Calculated properties

| Compound | Symmetry | Case | Functional | Cell volume per atom [Å^3/atom] | expt. |
|---|---|---|---|---|---|
| EuSO4 | I41/a, tetragonal | - | r2SCAN+rVV10 | 12 | - |
| MnO3H2 | P-1, triclinic | - | r2SCAN+U | 8 | - |
| CrMnLaSr3O8 | Amm2, orthorhombic | - | r2SCAN+U | 13 | - |
| Cs2TeOF4 | Cmcm | - | GGA-PBE | 24 | volume = 21.96 Å³/atom (diffraction) |
| CrO2Cl2 | Fmm2, orthorhombic | - | GGA-PBE | 33 | - |
| FeRb2F4 | I4/mmm, tetragonal | - | r2SCAN+U | 17 | - |
| ZnRh6Mo2W | P21/m, monoclinic | spin-restricted | r²SCAN | 14 | - |
| LaTlF6 | C2, monoclinic | - | GGA-PBEsol | 13 | - |